Calculated properties

HSE06 run on monoclinic ordered Rb0.5K0.5SbS2 (C2), neutral Rb vacancy, 32-atom simulation cell finished: calculated largest energy gap near the Fermi level = 2.140 eV, calculated HOMO-LUMO gap = 0.000 eV
r2SCAN run on ilmenite-type MgGeO3 (R-3), (10-11) surface, 8.2 Å film finished: calculated energy gap = 3.1 eV [experimental value: bulk MgGeO3 (Pbca): optical gap = 5.68 eV (polycrystal, 295 K, diffuse reflectance)]